Calculated properties

wurtzite ZnTe in P63mc, -2% uniaxial strain along [11-20] / DFT (LDA) / volume: 28 Å³ per atom; vs measured: unstrained ZnTe (P63mc): volume = 27.59 Å³/atom (diffraction)
Zn3Se2Te in I-4m2, +1% uniaxial strain along [100] / Stillinger-Weber (force field) / volume: 25 Å³ per atom
CdNi₃ in No. 139, nonmagnetic calculation / DFT-PBEsol / volume: 12 Å³ per atom
fluorite-type magnesium dihydride / rVV10 / volume: 9 Å³ per atom; vs measured: MgH2 (P42/mnm): volume = 10.27 Å³/atom (diffraction)